Simulation summary

When SnPb3C2Ge2 [P3m1] is calculated with PET-OMat-S (machine-learned potential) (remark: without LO-TO splitting), the highest Γ-point phonon frequency is 449 cm-1.
We ran PBE on Cd1 Mg1 O2 [P4/mmm] and found that its heat of formation is -1.7 eV per atom.
We ran HSE06 on O3 Pb1 V1 [P4mm] (ferromagnetic configuration) and found that its net spin moment is 0.2 Bohr magnetons per atom.
In experiments on ZrO2 (monoclinic, P21/c), the smallest direct gap is 5.3 eV (electron energy loss spectroscopy). We ran PBE0@PBE on zirconium dioxide [I4/m] and found that its calculated lowest direct bandgap is 6.950 eV.
When Bi1 Ga1 Ge2 S5 [P3m1] is calculated with rev-vdW-DF2, the length of lattice vector a is 3.800 Å, the c-axis length is 15.27 Å, the density ρ is 5.080 g/cc and the average nearest-neighbor distance is 2.626 Å.
When F6 Hf1 Zn1 [Fm-3m] is calculated with LDA (remark: doubtful), the directionally averaged hole effective mass (harmonic mean) is 1.148 m_0.
When ZrN (Fm-3m) is measured, the C44 is 138 GPa (rock salt), the Poisson's ratio is 0.25 and the Debye temperature is 515 K (B1, calorimetric, computed per mole of metal atoms, not per mole of all atoms, low-temperature specific heat). When rock-salt ZrN [Fm-3m] is calculated with optB88-vdW, the C44 is 114.8 GPa, the polycrystalline Poisson's ratio ν (Hill average) is 0.257, the speed of sound (longitudinal, polycrystalline) is 7.943 km s⁻¹, the vt (polycrystal) is 4.540 km s⁻¹ and the ΘD (elastic) is 651.1 K.
We ran mBJ on Al2 O6 Sr1 Ti1 [I-42m] and found that its directionally averaged hole effective mass (harmonic mean) is 1.298 m_0.
When HZO [Pc] is calculated with GLLB-SC (remark: doubtful), the directionally averaged hole effective mass (harmonic mean) is 3.917 m_0.
When TiMo7 [C2/m] is calculated with revPBE, the near-Fermi-level density of states (DOS, window half-width ≈ 0.2 eV) is 0.507 states/eV per atom.
When B1 Cu1 Si1 [P6_3/mmc] is calculated with PBEsol, the mean atomic volume is 12 A^3/atom.
We ran PET-OMAD-S (machine-learned potential) on Ge1 O6 Sn1 Zn2 [R3] and found that its mean atomic volume is 10 A^3/atom.
We ran PBEsol on Sc3InO6 [Pc] and found that its average distance from the Sc site to its 6 nearest neighbors is 2.128 Å.
When Y2O3 (cubic bixbyite, Ia-3) is measured, the optical gap is 5.71 eV (powder, diffuse reflectance). We ran HSEsol on Y2O3 [P42/mcm] and found that its calculated lowest direct bandgap is 1.766 eV.
When As10 Fe2 La9 Mn8 [Immm] is calculated with PBE, the max. atomic spin moment ms is 3.150 Bohr magnetons.
We ran GFN1-xTB (tight binding) on Ga5AlN6 [R3] and found that its C44 is 41.69 GPa, its polycrystalline Poisson's ratio ν (Hill average) is 0.274, its HV (empirical estimate) is 7.852 GPa, its speed of sound (longitudinal, polycrystalline) is 5.808 km s⁻¹, its vt (polycrystal) is 3.241 km s⁻¹ and its ΘD (elastic) is 458.7 K.
We ran SevenNet-l3i5 (machine-learned potential) on cubic perovskite yttrium orthoaluminate [Pm-3m] (under an applied pressure of 2.5 GPa) (remark: without LO-TO splitting) and found that its highest Γ-point phonon frequency is 743 cm-1.
When Co2 Ge1 Ni2 Si1 [P3m1] is calculated with LDA, the near-Fermi-level density of states (DOS, window half-width ≈ 0.2 eV) is 0.749 states/eV per atom, the max. atomic spin moment ms is 0.000 Bohr magnetons and the spin polarization around the Fermi energy is -8.66 %.
When Ce1 O1 S1 [F-43m] is calculated with WC (remark: doubtful), the conduction-band effective mass is 3.73 m_0.
When Cd3 Hg2 S3 Se2 [R3m] is calculated with PET-MAD-S 1.6+D3(BJ) (machine-learned potential), the incompressibility is 56 GPa.
When Be3 Pb3 S2 Se4 [P4mm] is calculated with PBE, the near-Fermi-level density of states (DOS, window half-width ≈ 0.4 eV) is 0.121 states/eV per atom.
We ran PBEsol on GaNbO4 [I-4m2] and found that its incompressibility is 180 GPa.
When Nb2AsP3 [Cm] (-1.5% uniaxial strain along [001]) is calculated with PBE, the mean atomic volume is 17 A^3/atom.
When Al1 Ga1 O6 Sc2 [R3] is calculated with LDA (remark: doubtful), the directionally averaged hole effective mass (harmonic mean) is 1.045 m_0.